Formula; Symmetry; System; Method; Calculated bandgap [eV]; observed
InGaN2; P3m1; +1.2% biaxial strain in the (0001) plane; HSE06@PBE; 1.34; In0.5Ga0.5N (alloy, wurtzite, P63mc): band gap = 1.75 eV (film, 295 K, optical absorption)
CoCuAl2; Fm-3m; -; PW91; 0.00; -
rock-salt BaSe; Fm-3m; -; GW (G0W0 from PBEsol); 3.08; band gap = 3.7 eV
fluorite-type SrF2; -; -2.4% biaxial strain in the (001) plane, other dimensions held; HSE06@PBE; 9.31; -
rock-salt LaS; Fm-3m; -; RPBE; 0.00; band gap = 0 eV (a metal, no gap)
rock-salt CaSe; Fm-3m; at 2 GPa; PBE0@PBE; 3.66; CaSe (NaCl type, Fm-3m) at ambient pressure: band gap = 3.85 eV (single crystal, 2 K, indirect, X conduction band to Gamma valence band)
SiTiC; Cmmm; -; LDA; 0.00; -
tetragonal rutile SnO2; -; +1.5% biaxial strain in the (001) plane; LDA (VWN); 0.68; SnO2 (P42/mnm): band gap = 3.6 eV (n-type)
zinc-blende ZnSe; F-43m; +2% biaxial strain in the (001) plane, other dimensions held; PBEsol; 1.04; unstrained ZnSe (F-43m): band gap = 2.69 eV
anatase TiO2; -; -; PBEsol; 2.08; band gap = 3.2 eV (anatase, bulk)
wurtzite CdS; P63mc; -; r2SCAN0; 3.27; band gap = 2.41 eV (wurtzite, direct)
MgZnSSe; Pmm2; -; HSE06@PBE; 3.10; -
half-Heusler ScPtSb; -; -; HSE06; 1.04; -
ZnTe; -; +2% uniaxial strain along [111]; HSE06; 2.15; unstrained ZnTe (F-43m): band gap = 2.26 eV (bulk)
GaAlSb2; P-4m2; +1.2% biaxial strain in the (001) plane; PBE+D3; 0.32; -
antifluorite Be2C; -; -; PBE0@PBE; 2.54; -
SiC; P3m1; at 2.5 GPa; PBEsol; 1.62; SiC (phase not stated) at ambient pressure: band gap = 2.9 eV
B2NP; P3m1; +0.75% biaxial strain in the (0001) plane; PBE; 0.60; -
ZnO; -; -; WC; 0.71; band gap = 3.2 eV (300 K)
cubic double perovskite Ba2MgWO6; -; -; PBEsol; 2.89; -
rock-salt NaF; Fm-3m; -; WC; 6.24; band gap = 11.6 eV (NaCl structure)
half-Heusler MgCuBi; -; -; PBEsol; 0.00; -
antifluorite Na2O; -; at 7.5 GPa; r2SCAN; 3.05; -
rhombohedral KNbO3; -; -; PBE; 2.20; -
NaSbF6; Fm-3m; at 6 GPa; PBE0@PBE; 8.82; -
marcasite-type FeSe2; -; +2.4% biaxial strain in the (100) plane; PBEsol; 0.43; unstrained FeSe2 (Pnnm): band gap = 0.9 eV
half-Heusler TiNiSn; F-43m; -; WC; 0.46; -
SiGe; P-6m2; -; PBE0; 1.55; Si0.5Ge0.5 (alloy, amorphous): optical gap = 1.45 eV (film, hydrogenated a-Si,Ge:H, about 50 at.% Ge, glow discharge, Tauc plot)
β-Sn; I41/amd; -0.8% biaxial strain in the (001) plane; LDA; 0.00; unstrained Sn (I41/amd): band gap = 0 eV (a metal, no gap)
YPtSb; F-43m; at 1 GPa; LDA; 0.50; YPtSb (F-43m) at ambient pressure: band gap = 0.16 eV (high-temperature resistivity)
NaCl-type CsBr; -; -; GW (G0W0 from PBE); 6.98; CsBr (Pm-3m): band gap = 7.3 eV
matlockite-type SrFCl; P4/nmm; -; HSE06@PBE; 7.34; -